First-principles data

With G0W0@HSE06, we obtain for rhombohedral MgFe<sub>2</sub>Al<sub>2</sub>GeV<sub>2</sub>O<sub>12</sub> [R3] (start: HSE06) a G₀W₀(HSE06) fundamental gap of 2.17 eV, a spin splitting of the conduction band edge (HSE06+G0W0) of 1.95 eV and a valence band edge spin splitting (HSE06+G0W0) of 1.98 eV.

Calculations on rhombohedral VAlFe<sub>2</sub>O<sub>6</sub> [R3] (start: HSE06) with G0W0@HSE06 yield a G₀W₀(HSE06) fundamental gap of 2.20 eV, a spin-conserving E<sub>g</sub>^dir (G0W0/HSE06) of 2.23 eV, a spin splitting of the conduction band edge (HSE06+G0W0) of 1.96 eV and a valence band edge spin splitting (HSE06+G0W0) of 1.86 eV.

With G0W0@HSE06, we obtain for orthorhombic ferrous oxide [Immm] (start: HSE06) a G₀W₀(HSE06) fundamental gap of 2.07 eV, a spin-conserving E<sub>g</sub>^dir (G0W0/HSE06) of 2.63 eV, a spin splitting of the conduction band edge (HSE06+G0W0) of 0.00 eV and a valence band edge spin splitting (HSE06+G0W0) of 0.00 eV.

Calculations on rhombohedral Ti<sub>2</sub>NiHgO<sub>6</sub> [R-3] (start: HSE06) with G0W0@HSE06 yield a G₀W₀(HSE06) fundamental gap of 3.93 eV, a spin-conserving E<sub>g</sub>^dir (G0W0/HSE06) of 4.12 eV, a spin splitting of the conduction band edge (HSE06+G0W0) of 0.00 eV and a valence band edge spin splitting (HSE06+G0W0) of 0.05 eV.

With G0W0@HSE06, we obtain for hexagonal manganese trifluoride [P6/m] (start: HSE06) a G₀W₀(HSE06) fundamental gap of 3.85 eV, a spin-conserving E<sub>g</sub>^dir (G0W0/HSE06) of 5.07 eV, a spin splitting of the conduction band edge (HSE06+G0W0) of 2.49 eV and a valence band edge spin splitting (HSE06+G0W0) of 3.15 eV.

Calculations on rhombohedral NiSbO<sub>3</sub> [R-3] (start: HSE06) with G0W0@HSE06 yield a G₀W₀(HSE06) fundamental gap of 1.68 eV, a spin-conserving E<sub>g</sub>^dir (G0W0/HSE06) of 1.80 eV, a spin splitting of the conduction band edge (HSE06+G0W0) of 0.00 eV and a valence band edge spin splitting (HSE06+G0W0) of 0.00 eV.

Calculations on triclinic NbLi<sub>4</sub>O<sub>5</sub> [P-1] (start: HSE06) with G0W0@HSE06 yield a G₀W₀(HSE06) fundamental gap of 3.08 eV, a spin-conserving E<sub>g</sub>^dir (G0W0/HSE06) of 3.19 eV, a spin splitting of the conduction band edge (HSE06+G0W0) of 3.67 eV and a valence band edge spin splitting (HSE06+G0W0) of 0.21 eV.

Calculations on orthorhombic MnCu<sub>2</sub>GeO<sub>4</sub> [Pmn2<sub>1</sub>] (start: HSE06) with G0W0@HSE06 yield a G₀W₀(HSE06) fundamental gap of 1.46 eV, a spin-conserving E<sub>g</sub>^dir (G0W0/HSE06) of 1.46 eV, a spin splitting of the conduction band edge (HSE06+G0W0) of 0.00 eV and a valence band edge spin splitting (HSE06+G0W0) of 0.00 eV.

Calculations on CaMn2F6 [P-3m1] (start: HSE06) with G0W0@HSE06 yield a G₀W₀(HSE06) fundamental gap of 8.22 eV, a spin-conserving E<sub>g</sub>^dir (G0W0/HSE06) of 8.23 eV, a spin splitting of the conduction band edge (HSE06+G0W0) of 0.00 eV and a valence band edge spin splitting (HSE06+G0W0) of 0.00 eV.

Calculations on orthorhombic CuNa<sub>2</sub>O<sub>2</sub> [Immm] (start: HSE06) with G0W0@HSE06 yield a G₀W₀(HSE06) fundamental gap of 3.47 eV, a spin-conserving E<sub>g</sub>^dir (G0W0/HSE06) of 3.59 eV, a spin splitting of the conduction band edge (HSE06+G0W0) of 0.00 eV and a valence band edge spin splitting (HSE06+G0W0) of 0.00 eV.

With G0W0@HSE06, we obtain for FeMoO3 [R-3] (start: HSE06) a G₀W₀(HSE06) fundamental gap of 1.30 eV, a spin-conserving E<sub>g</sub>^dir (G0W0/HSE06) of 1.35 eV, a spin splitting of the conduction band edge (HSE06+G0W0) of 0.83 eV and a valence band edge spin splitting (HSE06+G0W0) of 2.56 eV.

With G0W0@HSE06, we obtain for monoclinic HgCuO<sub>2</sub> [P2<sub>1</sub>/c] (start: HSE06) a G₀W₀(HSE06) fundamental gap of 2.91 eV, a spin-conserving E<sub>g</sub>^dir (G0W0/HSE06) of 3.02 eV, a spin splitting of the conduction band edge (HSE06+G0W0) of 0.00 eV and a valence band edge spin splitting (HSE06+G0W0) of 0.00 eV.

Calculations on monoclinic VCoNiNaO<sub>6</sub> [C2] (start: HSE06) with G0W0@HSE06 yield a G₀W₀(HSE06) fundamental gap of 2.57 eV, a spin-conserving E<sub>g</sub>^dir (G0W0/HSE06) of 2.82 eV, a spin splitting of the conduction band edge (HSE06+G0W0) of 1.94 eV and a valence band edge spin splitting (HSE06+G0W0) of 0.25 eV.

Calculations on rhombohedral MoInO<sub>3</sub> [R3c] (start: HSE06) with G0W0@HSE06 yield a G₀W₀(HSE06) fundamental gap of 1.70 eV, a spin-conserving E<sub>g</sub>^dir (G0W0/HSE06) of 1.87 eV, a spin splitting of the conduction band edge (HSE06+G0W0) of 0.24 eV and a valence band edge spin splitting (HSE06+G0W0) of 3.15 eV.

With G0W0@HSE06, we obtain for orthorhombic MoInMgO<sub>4</sub> [Imma] (start: HSE06) a G₀W₀(HSE06) fundamental gap of 2.20 eV, a spin-conserving E<sub>g</sub>^dir (G0W0/HSE06) of 2.40 eV, a spin splitting of the conduction band edge (HSE06+G0W0) of 0.00 eV and a valence band edge spin splitting (HSE06+G0W0) of 0.00 eV.

With G0W0@HSE06, we obtain for cubic CuLiO<sub>2</sub> [Fd-3m] (start: HSE06) a G₀W₀(HSE06) fundamental gap of 2.66 eV, a spin-conserving E<sub>g</sub>^dir (G0W0/HSE06) of 3.03 eV, a spin splitting of the conduction band edge (HSE06+G0W0) of 4.15 eV and a valence band edge spin splitting (HSE06+G0W0) of 0.05 eV.

With G0W0@HSE06, we obtain for triclinic CuMnC<sub>2</sub>O<sub>6</sub> [P-1] (start: HSE06) a G₀W₀(HSE06) fundamental gap of 4.33 eV, a spin-conserving E<sub>g</sub>^dir (G0W0/HSE06) of 4.38 eV, a spin splitting of the conduction band edge (HSE06+G0W0) of 2.56 eV and a valence band edge spin splitting (HSE06+G0W0) of 1.07 eV.

With G0W0@HSE06, we obtain for NiSb2O6 [P42/mnm] (start: HSE06) a G₀W₀(HSE06) fundamental gap of 3.54 eV, a spin-conserving E<sub>g</sub>^dir (G0W0/HSE06) of 3.54 eV, a spin splitting of the conduction band edge (HSE06+G0W0) of 0.00 eV and a valence band edge spin splitting (HSE06+G0W0) of 0.00 eV. Experimentally, NiSb2O6 (tetragonal trirutile, P42/mnm) has a band gap of 3.2 eV (powder, nanostructure, UV-vis absorption).

With G0W0@HSE06, we obtain for rhombohedral InNi<sub>3</sub>IO<sub>8</sub> [R-3m] (start: HSE06) a G₀W₀(HSE06) fundamental gap of 3.39 eV, a spin-conserving E<sub>g</sub>^dir (G0W0/HSE06) of 3.40 eV, a spin splitting of the conduction band edge (HSE06+G0W0) of 0.00 eV and a valence band edge spin splitting (HSE06+G0W0) of 0.00 eV.